Calculated properties

LiGdO2 (#62) / PBEsol ΔSCF, scaled to measurement / est. first 4f-to-5d transition energy of Ce(III) in absorption 2.89 eV
melilite-type strontium zinc silicate / r2SCAN+U ΔSCF, scaled to measurement / est. first 4f-to-5d transition energy of Ce(III) in absorption 3.71 eV
CaHf7O15 (#1) / r2SCAN+U ΔSCF, scaled to measurement / est. first 4f-to-5d transition energy of Ce(III) in absorption 2.94 eV
barium chlorapatite (Ba5(PO4)3Cl) / PBEsol ΔSCF, scaled to measurement / est. first 4f-to-5d transition energy of Ce(III) in absorption 3.78 eV
yttrium fluoroselenide (#194) / PBEsol ΔSCF, scaled to measurement / est. first 4f-to-5d transition energy of Ce(III) in absorption 2.59 eV
LiSr2O2Cl (#166) / PBEsol ΔSCF, scaled to measurement / est. first 4f-to-5d transition energy of Ce(III) in absorption 3.00 eV
Ca10Si3O12(SO4)3F2 (#174) / r2SCAN+U ΔSCF, scaled to measurement / est. first 4f-to-5d transition energy of Ce(III) in absorption 3.90 eV
CaAl2Se4 (#70) / r2SCAN+U ΔSCF, scaled to measurement / est. first 4f-to-5d transition energy of Ce(III) in absorption 2.92 eV
Ba2CdBr6 (P21/c) / r2SCAN+U ΔSCF, scaled to measurement / est. first 4f-to-5d transition energy of Ce(III) in absorption 3.72 eV
barium zinc orthosilicate (#173) / r2SCAN+U ΔSCF, scaled to measurement / est. first 4f-to-5d transition energy of Ce(III) in absorption 3.73 eV
BaGaAlO4 (#5) / r2SCAN+U ΔSCF, scaled to measurement (remark: in a strongly distorted host) / est. first 4f-to-5d transition energy of Ce(III) in absorption 3.83 eV
Na3GdI6 (#5) / PBEsol ΔSCF, scaled to measurement / est. first 4f-to-5d transition energy of Ce(III) in absorption 3.37 eV
Ba2PbB6O12 (#148) / r2SCAN+U ΔSCF, scaled to measurement / est. first 4f-to-5d transition energy of Ce(III) in absorption 3.90 eV
SrAl2Se4 (#66) / r2SCAN+U ΔSCF, scaled to measurement / est. first 4f-to-5d transition energy of Ce(III) in absorption 3.06 eV
Ca3Al3SbSi2O14 (#150) / PBEsol ΔSCF, scaled to measurement / est. first 4f-to-5d transition energy of Ce(III) in absorption 3.51 eV
Ca6HfO8 (#225) / r2SCAN+U ΔSCF, scaled to measurement / est. first 4f-to-5d transition energy of Ce(III) in absorption 2.59 eV
CaCuSF (P4/nmm) / r2SCAN+U ΔSCF, scaled to measurement / est. first 4f-to-5d transition energy of Ce(III) in absorption 2.84 eV
tristrontium aluminate (#139) / PBEsol ΔSCF, scaled to measurement / est. first 4f-to-5d transition energy of Ce(III) in absorption 1.86 eV
HeCa3Al2O6 (I4/mmm) / r2SCAN+U ΔSCF, scaled to measurement / est. first 4f-to-5d transition energy of Ce(III) in absorption 2.91 eV
orthorhombic barium orthosilicate / PBEsol ΔSCF, scaled to measurement / est. first 4f-to-5d transition energy of Ce(III) in absorption 3.87 eV
BaSiN2 (Cmce) / PBEsol ΔSCF, scaled to measurement / est. first 4f-to-5d transition energy of Ce(III) in absorption 3.32 eV
potassium yttrium pyrophosphate (#63) / r2SCAN+U ΔSCF, scaled to measurement / est. first 4f-to-5d transition energy of Ce(III) in absorption 3.90 eV